[r²SCAN] intermetallic Ca2Ni15Cu2 (space group R-3m, No. 166): volume per atom = 12.4 Å3/atom
[r²SCAN] intermetallic Ba2PdAg3Sn4 (space group P-4m2, No. 115): volume per atom = 26.3 Å3/atom
[r²SCAN] intermetallic Ir2NiGa (space group Fm-3m, No. 225): volume per atom = 13.2 Å3/atom
[r²SCAN] ytterbium palladium germanide (Yb2PdGe6) (space group Amm2, No. 38): volume per atom = 20.1 Å3/atom; vs lab value: Yb2PdGe6 (Cmce): volume 19.70 Å³/atom (293 K, diffraction)